Measurements on YIr (Pm-3m) find a formation enthalpy of -132 kJ/mol (powder, direct synthesis calorimetry at 1473 K). Calculations on CsCl-type YIr with HSE06+D3 yield a formation energy of -0.94 eV/atom.
In experiments on LiBr (Fm-3m), the C44 is 19.1 GPa (single crystal, 298 K). With optB88-vdW, we obtain for NaCl-type LiBr an elastic constant C33 of 49.2 GPa, an elastic constant C44 of 20.7 GPa and an elastic constant C66 of 20.7 GPa.
Calculations on CsLu7S11 (Cmce, no. 64) with LDA yield a formation energy of -2.07 eV/atom.
In the lab, RbCu2VS4 (Ama2) shows a volume of 22.71 Å³/atom (293 K, diffraction). Calculations on RbCu2VS4 (Ama2, no. 40) with AM05 yield a volume of 23.0 Å³/atom.